Calculated properties

Crystal, Space group, System, Method, Remark, Result, lab value
CuCrF4 (100) surface, Cmmm, 10.1 Å thin film, PBE, -, mean distance to the nearest neighbour 1.969 Å; distance between the film's outermost nuclei 9.183 Å; shortest distance between two atoms 1.909 Å, -
In2Al2S5O (100) surface, C2, 18.1 Å thin film, HSE06@PBE, -, theoretical smallest direct gap 1.828 eV, -
WMoN2, P3m1, "(11-20) surface, 7.3 Å film", PBEsol, -, surface energy 1.59 J/m², -
ZrSn2GeO8, Pm, -, rigid-ion Morse (force field), -, volume 11.5 Å³ per atom, -
WGe2 (100) surface, I4/mmm, 11.6 Å thin film, SevenNet-0 (machine-learned potential), -, surface energy 1.10 J/m², -
WMo3S6Se2, P3m1, "point defect V_{Mo}⁰ (site 3 of 3), supercell of 36 atoms", PBE, -, net spin moment of the cell 0.001 μB; largest spin moment on one atom 0.000 μB, -
YAg2 (100) surface, I4/mmm, 5.4 Å thin film, LDA, -, mean distance to the nearest neighbour 2.907 Å; distance between the film's outermost nuclei 3.584 Å; shortest distance between two atoms 2.892 Å, -
CaBe2Ge2-type ThNi₂P₂, -, "Ba atom occupying a Th lattice site, Ba doping level: 25%", r2SCAN, -, density of states within about 0.4 eV of the Fermi level 0.381 states/eV per atom, -
LiAlSi2O6, C2/c, -, PBE, -, density 3.071 g/cm³; mean distance to the nearest neighbour 1.695 Å; lattice constant a 9.634 Å; lattice constant b 8.469 Å; lattice constant c 5.274 Å; β of the conventional cell 110.7 °, "density = 3.2 g/cm³ (α-spodumene), a = 9.465, b = 8.393, c = 5.219 Å (single crystal, single-crystal XRD at ambient pressure, on the paper's own axes)"
TaPbSe2 (11-20) surface, P-6m2, 5.1 Å thin film, PW91, doubtful: it includes the strain energy of another functional's geometry, surface energy 0.78 J/m², -
TiCuSb, P63/mmc, "(11-20) surface, 9.0 Å film", PBE, -, density of states within about 0.2 eV of the Fermi level 1.099 states/eV per atom, -
InGaSb2, P3m1, -, PBE, -, bulk modulus 39 GPa, -
Li3TlTe3, Pm-3m, "point defect Hg_{Tl}, on 1 of 4 sublattice sites", revPBE+D3(BJ), "doubtful: the average over energy may be far from the value at the Fermi level itself, and can even change the other way", density of states within about 0.4 eV of the Fermi level 0.381 states/eV per atom, -
VCrBr3Cl3, -, 2D slab, PBEsol, -, formation energy -1.09 eV per atom, -
Nb2AsP (010) surface, Imm2, 11.9 Å thin film, PET-OMAD-S (machine-learned potential), -, surface energy 2.55 J/m², -
Ta2NbW3C5, P1, -, revPBE, -, density of states within about 0.4 eV of the Fermi level 0.383 states/eV per atom, -